DFT results

formula; space group; theory; result; expt.
orthorhombic lithium tantalate; Pnma; r2SCAN; volume 10.1 Å³/atom; LiTaO3 (R3c): volume = 10.56 Å³/atom (diffraction)
β-divanadium nitride; P-31m; r2SCAN; "mean ε2 of the transitions between bands from 800 to 2500 nm 44.7; mean absorption of a small sphere in water from 700 to 1350 nm 3.8 μm² per μm³; mean absorption of a small sphere in water from 400 to 700 nm 10.9 μm² per μm³"; -
Cr23C6-type Fe23C6; -; r2SCAN; bulk modulus 224 GPa; -
rhombohedral yttrium arsenide (Y4As3); R-3m; rev-vdW-DF2; volume 26.3 Å³/atom; -